compound	symmetry	system	theory	remark	theoretical band gap [eV]	observed
monoclinic BiAsSeTe2	No. 10	-	HSE06+D3(BJ)	-	0.31	-
monoclinic Ti2Nb2VFe	No. 12	-	WC	-	0.00	-
Al5C3N	P63mc	-1.5% biaxial strain in the (10-10) plane	AM05	-	0.46	unstrained Al5C3N (alloy, P63/mmc): band gap = 2.2 eV
orthorhombic SeOF2 (seleninyl difluoride)	No. 29	-	GW (G0W0 from r²SCAN)	-	7.02	-
Mg2CdO3	Immm	-	optB88-vdW	-	1.80	-
tetragonal WMoPt2	No. 123	on the lattice of WMoRh2	SOGGA	-	0.00	-
ZrVI6	P-31m	at 8 GPa	PBEsol0	not the ground state	1.65	-
LiCd2GaS4	I-42m	-	HSE06	-	3.06	-
hexagonal VMoS2Se2	No. 187	-	HSE06	-	0.00	-
rhombohedral Mg2CdZn2Se5	No. 160	-	DD-RSH-CAM+SOC	-	2.72	-
HfPtSe2Te2	C2/m	-	HSE12	-	0.00	-
B2PAs	P-4m2	-	HSE06	-	1.81	-
orthorhombic Y2Ru2Zn	No. 71	+1.2% shear strain between [010] and [100]	r²SCAN-L	-	0.00	-
stibnite Sb2S3	Pnma	+3% biaxial strain in the (001) plane	LDA	-	0.86	unstrained Sb2S3 (antimonite, Pnma): band gap = 1.7 eV
hexagonal V2PdN	No. 194	on the lattice of Ti2PdN	HISS	-	0.00	-
tetragonal Mg2Pd	No. 139	on the lattice of Ti2Pd	HSE06	-	0.00	-
trigonal Sn2PtSSe5	No. 156	at 2 GPa	B3LYP	-	0.92	-
Ba4Cu	Pm-3m	on the lattice of Ba4Pt	HSE06	-	0.00	-
orthorhombic ZrF4 (zirconium(IV) fluoride)	No. 70	on the lattice of PtF4	HSEsol+SOC	-	7.72	-
CaTaO3	Imma	-	r2SCAN	-	0.00	-
rhombohedral YOBr (yttrium oxide bromide)	No. 166	on the lattice of YOCl	HSE06+D3	-	4.94	-
triclinic CuAgGa2Se2Te2	No. 1	on the lattice of CuAgAl2Se2Te2	PBEsol	-	0.19	-
trigonal NaLiBe2Sb2	No. 164	-	LDA	-	0.85	-
orthorhombic In4PSb3	No. 38	on the lattice of Ga4PSb3	HSE06	doubtful: the cells may differ in a second way, such as a distortion that only some of them made, so their differences needn't come from the stated change	0.69	-
Ba3Ga3Ge2SbO14	P321	-	optB86b-vdW	-	3.23	-
rhombohedral HgPbF6	No. 148	-	HSE06	doubtful: it relaxed to a cell whose proportions differ from the given one's by over 8%	2.96	-
orthorhombic InGa3As2P2	No. 38	-	HISS	-	1.63	-
InGaAsSb	P3m1	-	HSE06	-	0.00	-
3R-NbS2	R3m	+3% shear strain between [11-20] and [0001]	PBEsol+DMFT	-	0.00	unstrained NbS2 (2H, P63/mmc): band gap = 0 eV (a metal, no gap)
cubic VCoSb	No. 216	at 2.5 GPa	r2SCAN	doubtful	0.00	-
orthorhombic HfGa5	No. 65	-	PBEsol	-	0.00	-
monoclinic Hg2Al	No. 11	-	r2SCAN	doubtful: it relaxed to a cell whose proportions differ from the given one's by over 8%	0.00	-